r2SCAN gives CeThCN in R3m a ΔE_f of -1.03 eV atom⁻¹.
r2SCAN+U gives NaMgFe(SO4)3 in R3c a ΔE_f of -1.91 eV atom⁻¹.
r2SCAN+rVV10 gives Cu3Ga in P63/mmc a ΔE_f of -0.11 eV atom⁻¹.
r2SCAN+rVV10 predicts that Mg2CdTeSe2 in P63mc has a ΔE_f of -1.09 eV atom⁻¹.
r2SCAN predicts that Fe2Co3 in I4/mmm has a ΔE_f of -0.18 eV atom⁻¹.
r2SCAN+rVV10 gives In5P3S3 in Cm a ΔE_f of -0.50 eV atom⁻¹.
r2SCAN predicts that Ca5MnO6 in C2/m has a ΔE_f of -2.98 eV atom⁻¹.
r2SCANh gives Tl8Ti8W7TeO40F8 in C2 a ΔE_f of -2.50 eV atom⁻¹.
r2SCAN predicts that Mg8Be(AsO3)(As2O7)3(AsO4)·8H2O in P1 (without spin polarization) has a ΔE_f of -1.71 eV atom⁻¹.
r2SCAN predicts that ErNiSi2 in Cmcm has a ΔE_f of -0.87 eV atom⁻¹.
PBEsol predicts that calcium boride (CaB6) in Pm-3m has a ΔE_f of -0.39 eV atom⁻¹. In experiments on it, the formation enthalpy is -28.6 kcal/mol (298 K).
r2SCAN+rVV10 predicts that ZrTaN in P4/nmm has a ΔE_f of -1.32 eV atom⁻¹.
r2SCAN+rVV10 gives rutile HfO2 in P42/mnm a ΔE_f of -3.81 eV atom⁻¹. In the lab, HfO2 (P21/c) shows a formation enthalpy of -1117 kJ/mol (298 K).
PBEsol predicts that La7Ti8RuSb8O48 in C2 has a ΔE_f of -2.51 eV atom⁻¹.
r2SCAN+rVV10 gives Na3AsSe3 in P213 a ΔE_f of -0.95 eV atom⁻¹.
HSEsol gives Bi3GeS6 in R-3 a ΔE_f of -0.27 eV atom⁻¹.
r2SCAN predicts that Sc2GeTe in R3m (no spin) has a ΔE_f of -1.11 eV atom⁻¹.
HSE06 gives Rb3PbNb4(PO4)8 in Cm a ΔE_f of -2.46 eV atom⁻¹.
r2SCAN+rVV10 predicts that Np3Te4 in I-43d has a ΔE_f of -1.35 eV atom⁻¹.
r2SCAN predicts that AlSiCN in Pmc21 has a ΔE_f of -0.77 eV atom⁻¹.
r2SCAN gives K3ErF6 in P21/c a ΔE_f of -3.61 eV atom⁻¹.
r2SCAN gives MgTi3C in Pm-3m (no spin) a ΔE_f of -0.39 eV atom⁻¹.
r2SCAN+rVV10 predicts that Ca2LaZn in C2/m has a ΔE_f of -0.09 eV atom⁻¹.
r2SCAN+rVV10 gives CuGeAsS in R3m a ΔE_f of -0.26 eV atom⁻¹.
r2SCAN predicts that NiVO4 in C2/m has a ΔE_f of -1.86 eV atom⁻¹.
r2SCAN+rVV10 gives AgCuHgSnSe4 in I-4 a ΔE_f of -0.28 eV atom⁻¹.
HSE06 predicts that ZrV3O9 in Cc has a ΔE_f of -2.71 eV atom⁻¹.
r2SCAN gives Fe5Ir4 in R-3m a ΔE_f of -0.07 eV atom⁻¹.
r2SCAN+rVV10 gives Sb4Te5Se in Cm a ΔE_f of -0.15 eV atom⁻¹.
r2SCAN gives MnAu3(BrO3)6 in P-1 a ΔE_f of 0.10 eV atom⁻¹.
r2SCAN predicts that FeCu47Sn16 in Cm has a ΔE_f of 0.04 eV atom⁻¹.
r2SCAN gives GdFe4Al8 in I4/mmm a ΔE_f of -0.37 eV atom⁻¹.